Calculated properties

GGA-PBE run on MgScYO4 (Aem2), at 12 GPa finished: mean electron mass = 1.12 electron masses
GGA-PBE run on wurtzite indium antimonide finished: density = 5.444 g/cm³, mean distance to the nearest neighbour = 2.859 Å, lattice constant a = 4.661 Å, lattice constant c = 7.670 Å, mean distance from the In site to its 4 nearest neighbours = 2.862 Å [observed: InSb (F-43m): density 5.77 g/cm³ (300 K); InSb (P63mc): a = 4.571, c = 7.522 Å (nanostructure, X-ray diffraction)]